Computed values

Ag$_2$O$_2$Pb in C2/c, -1.5% biaxial strain in the (001) plane | vdW-DF-cx (remark: doubtful: it relaxed to a cell whose proportions differ from the given one's by over 8%) | V/N: 17 Å³/atom; vs measured: unstrained Ag2O2Pb (C2/c): volume 17.34 Å³/atom (diffraction)